Simulation summary

Calculations on AuSn4P2 (C2/m) with PBEsol yield a volume of 24.2 Å³ per atom.
With rVV10, we obtain for C5H9F4Hg2NO2 (P1) a volume of 10.5 Å³ per atom.
With HSE06, we obtain for CrPd5Te (P4/mmm) a calculated band gap of 0.00 eV.
With Hartree-Fock, we obtain for CsNaPo (P4/nmm) an onset of strong absorption (10 per μm) of 7.321 eV, a reflectance at 589 nm of 7.088 %, a refractive index at 589 nm of 1.726, an extinction coefficient at 589 nm of 0.000, a refractive index at 193 nm of 2.042 and an extinction coefficient at 193 nm of 0.000.
With SevenNet-0 (machine-learned potential), we obtain for Cd3S2Te2Zn (P3m1) a shear modulus (Hill average) of 11.44 GPa, a Young's modulus (Hill average) of 31.39 GPa, an elastic constant C11 of 56.60 GPa, an elastic constant C12 of 33.72 GPa, an elastic constant C13 of 30.10 GPa and an elastic constant C33 of 66.31 GPa.
With HSEsol, we obtain for GaNi7 (I4/mmm) (cell parameters taken from Fe7Ga) a calculated band gap of 0.00 eV.
Calculations on BaPb3 (R-3m) (uniaxial [0001] strain of +2.25%) with PBEsol+D3(BJ) yield a density of states within about 0.4 eV of the Fermi level of 0.513 states/eV per atom.
In the lab, PbTiO3 (P4mm) shows a refractive index of 2.668 (ceramic, at 633 nm, 300 K, ellipsometry). With r²SCAN, we obtain for PbTiO3 (R-3c) an onset of strong absorption (10 per μm) of 3.055 eV, a reflectance at 589 nm of 24.92 %, a refractive index at 589 nm of 2.993, an extinction coefficient at 589 nm of 0.003, a refractive index at 193 nm of 2.332 and an extinction coefficient at 193 nm of 1.715.
With LDA (VWN), we obtain for calcium astatide (P-3m1) (+3% biaxial strain in (0001), no Poisson relaxation) a calculated smallest direct gap of 2.644 eV.
With SevenNet-0+D3(BJ) (machine-learned potential), we obtain for CoCsH6Zn (P312) a volume of 11.9 Å³ per atom.
Calculations on As2AuSi4 (C2/m) with r²SCAN yield a formation energy of 0.18 eV per atom.
Experimentally, unstrained SrSnO3 (Pnma) has a volume of 13.13 Å³/atom (diffraction). Calculations on cubic perovskite strontium stannate (biaxially strained by +3% in the (111) plane) with SG4 yield a volume of 14.0 Å³ per atom.